First-principles data

Compound, Space group, System, Method, Average volume per atom [Å^3/atom], measured
Hf₆HgZn₂C₄Bi, No. 11, -, r2SCAN meta-GGA, 16, -
In₄Al₄SbAs₇, No. 1, -, r²SCAN+rVV10, 26, -
BeZrTe, No. 63, -, r2SCAN meta-GGA, 21, -
Be₇C₂N₂, No. 115, -, r2SCAN meta-GGA, 7, -
Cr₅N₆, No. 193, -, r2SCAN meta-GGA, 9, -
LiMg₄RhF₁₂, No. 109, -, r2SCAN meta-GGA, 11, -
Hf₂Nb₃Sn₂C₄, No. 164, -, r2SCAN meta-GGA, 15, -
Cu₂MoO₄, No. 220, -, r²SCAN+U, 20, -
Ba₆Mn₅Cr₂O₃(PO₄)(P₂O₇)₅, No. 1, -, r²SCAN+U, 13, -
Hg₈Cd₇PdO₁₆, No. 11, no spin, HSE06 hybrid DFT, 16, -
pyrochlore Sm₂Sn₂O₇, -, -, r2SCAN meta-GGA, 13, -
CsZr₆GaSi₉Te₂, No. 25, -, r²SCAN+rVV10, 20, -
W₂NiPt₃, No. 47, -, r2SCAN meta-GGA, 14, -
NbCoRu, No. 194, -, r2SCAN meta-GGA, 14, -
Sc₂Rh₃Hg₂, No. 139, -, r2SCAN meta-GGA, 18, -
Rb₃₂ThTi₇O₃₂, No. 1, -, r²SCANh, 22, -
Ca₅V₄O₁₅, No. 150, -, r2SCAN meta-GGA, 11, -
Cs6Na3F2, P4/mbm, -, r²SCAN+rVV10, 51, -
Mg₁₅V₂O₁₈, No. 162, -, HSE06 hybrid DFT, 9, -
LiIrAl₂, No. 225, -, r²SCAN+rVV10, 13, volume = 13.54 Å³/atom (diffraction)
LuIrIn, No. 189, -, r2SCAN meta-GGA, 20, -
SrTa₁₉Ru₁₀, No. 123, -, r2SCAN meta-GGA, 17, -
PaPt3, P63/mmc, -, r2SCAN meta-GGA, 18, -
Zn₁₁Ni₉Al₂O₂₂(OH)₂, No. 12, -, HSE06 hybrid DFT, 9, -
Lu₃Sb₅O₁₂, No. 217, -, r2SCAN meta-GGA, 15, -
TiVCN, No. 160, -, r2SCAN meta-GGA, 9, -
AcAl₂, No. 191, -, r2SCAN meta-GGA, 28, -
Ga₂Al₄O₉, No. 165, -, HSE06 hybrid DFT, 9, -
Ba3WO6, Fm-3m, -, r²SCANh, 17, -
wurtzite ZnSe, -, -, r²SCAN+rVV10, 23, volume = 22.39 Å³/atom (diffraction)
Pa₃Pt, No. 132, -, r2SCAN meta-GGA, 23, -
Li₂Mg₂₇Zn₈Hf₂O₄₀, No. 1, -, r2SCAN meta-GGA, 10, -